{"compound": "tetragonal Sr₂AlMoO₆", "space_group": "I4/mmm, #139", "system": "(1 1 0) surface plane, terminated by a half-occupied layer of Sr₂O₂, with AlMoO₄ and Sr₂O₂ beneath, from the bulk band edges", "method": "r²SCAN+U", "IP [eV]": 2.4}
{"compound": "Rb4B9S9", "space_group": "P-1", "system": "(1-10) surface, ending in S over Rb, from the bulk band edges", "method": "r²SCAN", "IP [eV]": 5.2}
{"compound": "trigonal ordered MgTe₀.₈Se₀.₂", "space_group": "P3m1, #156", "system": "(101̄0) surface plane, Mg₅Te₃Se₂-terminated, with Mg₅Te₅ beneath, from the bulk band edges", "method": "r²SCAN+rVV10", "IP [eV]": 5.9}
{"compound": "tetragonal Sr₂CuTeO₆", "space_group": "I4/m, #87", "system": "(0 0 1) surface plane, terminated by a half-occupied layer of Sr, with O beneath, from the bulk band edges", "method": "HSE", "IP [eV]": 4.5}
{"compound": "orthorhombic Ba(NH₃)(BH₄)₂", "space_group": "Pnma, #62", "system": "(0 0 1) surface plane, H-terminated, with 2 H beneath, from the bulk band edges", "method": "HSE", "IP [eV]": 8.1}
{"compound": "cubic FeSi₆₄", "space_group": "P4̄3m, #215", "system": "(1 1 0) surface plane, terminated by 16 Si, with 16 Si and FeSi₁₆ beneath, from the bulk band edges", "method": "HSE", "IP [eV]": 5.2}
{"compound": "hexagonal Na₂OsO₄", "space_group": "P6̄2m, #189", "system": "(213̄0) surface plane, O-terminated, with Na (out of NaOs), O, O (out of NaO₂), NaOs and O beneath, from the bulk band edges", "method": "HSE", "IP [eV]": 5.9}
{"compound": "Ag2CdGeS4", "space_group": "Pna21", "system": "(210) surface, ending in Ag over AgS, from the bulk band edges", "method": "r²SCAN", "IP [eV]": 5.9}
{"compound": "orthorhombic Bi₃FeO₆", "space_group": "Cmc2₁, #36", "system": "(1 1 0) surface plane, O-terminated, with Bi, O and Fe beneath, from the bulk band edges", "method": "HSE", "IP [eV]": 5.9}
{"compound": "cubic Cs₂KMoF₆", "space_group": "Fm3̄m, #225", "system": "(1 1 0) surface plane, terminated by 2 F, with Cs₂KMoF₂ beneath, from the bulk band edges", "method": "r²SCAN+U", "IP [eV]": 5.3}
{"compound": "trigonal Ba₂MgH₆", "space_group": "P3̄m1, #164", "system": "(011̄1) surface plane, terminated by 2 H, with H beneath, from the bulk band edges", "method": "HSE", "IP [eV]": 5.4}
{"compound": "cubic ZrV₂O₇", "space_group": "Pa3̄, #205", "system": "(1 0 0) surface plane, O-terminated, with V beneath, from the bulk band edges", "method": "r²SCAN", "IP [eV]": 9.2}
{"compound": "monoclinic GaAlSe₃", "space_group": "Cc, #9", "system": "(0 1 0) surface plane, AlSe₂-terminated, with Ga₂Se₂ beneath, from the bulk band edges", "method": "r²SCAN+rVV10", "IP [eV]": 5.7}
{"compound": "Cu2Al2Te3S", "space_group": "C2", "system": "(110) surface, ending in Cu over Te, from the bulk band edges", "method": "HSE", "IP [eV]": 5.4}
{"compound": "rhombohedral LaGaO3", "space_group": "R-3c", "system": "(10-11) surface, ending in half a plane of LaO over O, from the bulk band edges", "method": "HSE", "IP [eV]": 6.3}
{"compound": "triclinic Pr₂Mn₃Sb₄S₁₂", "space_group": "P1̄, #2", "system": "(0 1 1̄) surface plane, S-terminated, with Sb beneath, from the bulk band edges", "method": "r²SCAN", "remark": "4f levels left out", "IP [eV]": 5.2}
{"compound": "tetragonal Ag₃CuIn₄Te₈", "space_group": "P4̄, #81", "system": "(0 0 1) surface plane, terminated by a half-occupied layer of AgIn, with 2 Te, AgIn, 2 Te and CuIn beneath, from the bulk band edges", "method": "HSE", "IP [eV]": 5.2}
{"compound": "Ca2Fe7O11", "space_group": "C2/m", "system": "(110) surface, ending in O (out of FeO2) over Fe, from the bulk band edges", "method": "r²SCAN", "IP [eV]": 3.7}
{"compound": "monoclinic Zr(SeO₃)₂", "space_group": "P2₁/c, #14", "system": "(0 0 1) surface plane, terminated by Se (out of SeO), with O, O (out of SeO), O, Zr, O, SeO, O, O, SeO and O beneath, from the bulk band edges", "method": "HSE", "IP [eV]": 7.5}
{"compound": "monoclinic ZnSnSbP", "space_group": "Cc, #9", "system": "(0 1 0) surface plane, SnSb-terminated, with P beneath, from the bulk band edges", "method": "r²SCAN+rVV10", "IP [eV]": 4.8}
{"compound": "half-Heusler TiIrSb", "system": "(1 0 0) surface plane, TiSb-terminated, with Ir beneath, from the bulk band edges", "method": "r²SCAN", "IP [eV]": 4.3}
{"compound": "hexagonal BaYZn₃GaO₇", "space_group": "P6₃mc, #186", "system": "(112̄0) surface plane, terminated by a half-occupied layer of Zn₂O₄, with BaYZnGaO₃ beneath, from the bulk band edges", "method": "HSE", "IP [eV]": 6.9}
{"compound": "orthorhombic Mg₃MoN₃", "space_group": "Cmcm, #63", "system": "(0 0 1) surface plane, Mg₃MoN₃-terminated, with Mg₃MoN₃ beneath, from the bulk band edges", "method": "HSE", "IP [eV]": 3.7}
{"compound": "tetragonal GeS", "space_group": "P4/nmm, #129", "system": "(1 0 0) surface plane, GeS-terminated, with GeS beneath, from the bulk band edges", "method": "HSE", "IP [eV]": 5.0, "lab value": "GeS (orthorhombic (GeS-type, Pnma)): ionisation energy = 5.7 eV (photoemission)"}
{"compound": "triclinic Fe₇O₈", "space_group": "P1̄, #2", "system": "(0 1 1̄) surface plane, Fe₄O₄-terminated, with Fe₃O₄ beneath, from the bulk band edges", "method": "r²SCAN+U", "IP [eV]": 4.0}
{"compound": "half-Heusler ErAuSn", "space_group": "F-43m", "system": "(110) surface, ending in ErAuSn over ErAuSn, from the bulk band edges", "method": "r²SCAN", "remark": "4f levels left out", "IP [eV]": 4.0}
{"compound": "orthorhombic Bi₂TiO₅", "space_group": "Pnma, #62", "system": "(1 0 0) surface plane, O-terminated, with O and Bi beneath, from the bulk band edges", "method": "r²SCAN", "IP [eV]": 6.2}
{"compound": "tetragonal ordered CdSn₀.₅Si₀.₅P₂", "space_group": "I4̄, #82", "system": "(1 0 1) surface plane, terminated by a half-occupied layer of P, with Cd, P and Sn beneath, from the bulk band edges", "method": "HSE", "IP [eV]": 5.2}
{"compound": "CaSb2F8", "space_group": "C2/m", "system": "(20-1) surface, ending in F over F and 2 F, from the bulk band edges", "method": "r²SCAN+rVV10", "IP [eV]": 8.0}
{"compound": "orthorhombic Sr₃VO₆", "space_group": "Cmc2₁, #36", "system": "(1 1 0) surface plane, O-terminated, with Sr and O beneath, from the bulk band edges", "method": "r²SCAN", "IP [eV]": 4.9}
{"compound": "monoclinic NaErCl₄", "space_group": "P2/c, #13", "system": "(1 1 0) surface plane, Cl-terminated, with Cl beneath, from the bulk band edges", "method": "r²SCAN+rVV10", "remark": "4f levels left out", "IP [eV]": 8.6}
{"compound": "huntite-type NdFe₃(BO₃)₄", "system": "(101̄1) surface plane, O-terminated, with O and B beneath, from the bulk band edges", "method": "r²SCAN+U", "remark": "4f levels left out", "IP [eV]": 6.9}